Calculated properties

compound, symmetry, system, method, calculated band gap [eV], observed
TaVNb2As2P2, Pmn21, 2 + 2 superlattice, DFT-PBE, 0.00, -
cubic BaTiO3, -, -, DFT-HSE06, 3.18, "band gap = 3.41 eV (thermal gap from high-temperature equilibrium conductivity (above 600 C), conductivity minimum vs PO2)"
Zr2MoWN4, P-6m2, 1 + 1 superlattice, WC, 0.00, -
ordered InSb0.5As0.5, P3m1, 1 + 1 superlattice, PBEsol0, 0.65, "InSb0.5As0.5 (alloy, zinc blende, F-43m): band gap = 0.11 eV (film, 5 K, magneto-infrared transmission)"